- AlNO4 (P3_121, no. 152): PBEsol CBM effective mass 0.55 m_0
- nickel monosilicide (NiSi) (Pmmn, no. 59), +2.4% axial strain in the [010] direction: PBEsol a-axis length 2.889 Å, unit-cell edge length b 3.350 Å, lattice constant c 4.678 Å, volumetric mass density 6.366 g cm⁻³, mean distance to the closest neighbouring atom 2.333 Å, shortest Si nearest-neighbour distance 2.333 Å; vs measured: NiSi (Pmmn): a = 3.027 Å (powder XRD, on the paper's own axes); unstrained NiSi (B31 (MnP type), Pnma): density = 5.86 g/cm³
- MgZn2-type YbMg2: MACE-MPA-0 (machine-learned potential) volume per atom 28.0 Å3/atom; vs measured: volume = 28.33 Å³/atom (diffraction)
- zinc metastannate (ZnSnO3) (R32, no. 155): SevenNet-l3i5 (machine-learned potential) enthalpy of formation -1.50 eV atom⁻¹
- Rb2CaZnF6 (P4/mmm, no. 123): LDA G_VRH 39.48 GPa, Young's modulus E in the Hill approximation 101.3 GPa, elastic constant C11 153.8 GPa, elastic constant C12 33.50 GPa, elastic constant C13 40.66 GPa
- Zn2HfSnO6 (R3, no. 146): PBE calculated band gap 2.41 eV
- Na6MnCl8 (Fm-3m, no. 225), +3% axial strain in the [110] direction: MACE-MPA-0 (machine-learned potential) volume per atom 24.8 Å3/atom; vs measured: unstrained Na6MnCl8 (Fm-3m): volume = 23.59 Å³/atom (diffraction)
- FePtNi6 (Pmm2), +1.5% biaxial strain in the (001) plane, other dimensions held: PBEsol near-Fermi-level density of states (DOS, window half-width ≈ 0.2 eV) 1.307 states/eV per atom, spin polarization P close to the Fermi level -70.47 %, max. atomic spin moment m_s 2.898 μ_B, average in-plane stress (tensile positive) 7.139 GPa
- ordered Mg0.4Zn0.6O (R3m, no. 160), +0.8% isotropic strain within the (0001) plane: PBEsol strain energy 0.866 meV per atom, average in-plane stress (tensile positive) 1.974 GPa
- HfS2, sheet: PET-OMat-S (machine-learned potential) (remark: without LO-TO splitting) maximum zone-center phonon frequency (no LO-TO splitting) 314 cm⁻¹
- NiCu7 (C2/m), +1.2% biaxial strain in the (001) plane: GFN1-xTB (tight binding) volume per atom 13.8 Å3/atom
- Fe3TeO6 (R3): r2SCAN volume per atom 11.2 Å3/atom
- PdNiGe (Pmn21): PBE (remark: doubtful: it includes the strain energy of another functional's geometry) enthalpy of formation -0.32 eV atom⁻¹
- W3O8 (Cmmm, no. 65), +1.5% isotropic strain within the (001) plane: AM05 volume per atom 11.7 Å3/atom
- In5AlAs6 (Cm, no. 8), +1.5% axial strain in the [100] direction: PET-OMat-S (machine-learned potential) strain energy 1.668 meV per atom, uniaxial stress σ (positive in tension) 1.198 GPa
- Sc5In2N7 (C2/m, no. 12), ordered, space group C2/m, 38% unlike pairs: RPBE hole effective mass (harmonic mean over directions) 0.878 m_0
- molybdenum mononitride (MoN) (P6_3/mmc, no. 194), -0.8% isotropic strain within the (10-10) plane: PBE volume per atom 10.0 Å3/atom; vs measured: unstrained MoN (P63mc): volume = 10.01 Å³/atom (diffraction)
- tin diselenide (SnSe2), 2D sheet: PET-MAD-S 1.6 (machine-learned potential) (remark: without LO-TO splitting) maximum zone-center phonon frequency (no LO-TO splitting) 264 cm⁻¹
- ordered Si0.1Ge0.9 (Imm2, no. 44): GFN1-xTB (tight binding) (remark: without LO-TO splitting) maximum zone-center phonon frequency (no LO-TO splitting) 308 cm⁻¹
- Ti2ScBiO6 (R3): PBEsol enthalpy of formation -2.67 eV atom⁻¹
- YGa2N3 (Cm, no. 8), pressurized to 2.5 GPa: WC calculated band gap 1.22 eV
- BePd (Pm-3m, no. 221), at the lattice parameters of MnPd: PBE mean distance to the closest neighbouring atom 2.691 Å, average of the 8 shortest interatomic distances from the Be site 2.691 Å
- Cs2RbI3 (I4/mmm, no. 139): MACE-MPA-0+D3(BJ) (machine-learned potential) G_VRH 4.65 GPa, Young's modulus E in the Hill approximation 12.14 GPa, elastic constant C11 16.66 GPa, elastic constant C12 12.29 GPa, elastic constant C13 2.26 GPa, elastic constant C33 26.36 GPa
- Al3PAs2 (I-4m2), +2.4% uniaxial strain along [001]: GFN1-xTB (tight binding) volume per atom 21.7 Å3/atom
- Li3Al2 (R-3m, no. 166), +1.2% isotropic strain within the (11-20) plane: PBE volume per atom 16.5 Å3/atom
- Ga5Bi (R-3m, no. 166): PBE enthalpy of formation 0.07 eV atom⁻¹
- ZnBi2Te4, 2D sheet, under an in-plane biaxial strain of +3.6%: revPBE (remark: doubtful) hole effective mass (harmonic mean over directions) 0.783 m_0
- carbon (C), 2D sheet, uniaxially strained by +3% along a shortest lattice vector, transverse dimensions unchanged: LDA (remark: without LO-TO splitting) maximum zone-center phonon frequency (no LO-TO splitting) 1529 cm⁻¹
- Li2Fe2PAs (P4mm): SevenNet-0 (machine-learned potential) G_VRH 27.93 GPa, Young's modulus E in the Hill approximation 72.34 GPa, elastic constant C11 129.2 GPa, elastic constant C12 24.25 GPa, elastic constant C13 43.04 GPa, elastic constant C33 66.82 GPa
- CaCuP (P6_3/mmc, no. 194), at the lattice parameters of SrCuP: PW91 near-Fermi-level density of states (DOS, window half-width ≈ 0.2 eV) 0.157 states/eV per atom
- Sb2Se (I4_1/amd, no. 141): PET-OMAD-S (machine-learned potential) enthalpy of formation -0.07 eV atom⁻¹
- MnNbSi2 (P21): LDA near-Fermi-level density of states (DOS, window half-width ≈ 0.2 eV) 0.768 states/eV per atom, spin polarization P close to the Fermi level -8.24 %, max. atomic spin moment m_s 0.650 μ_B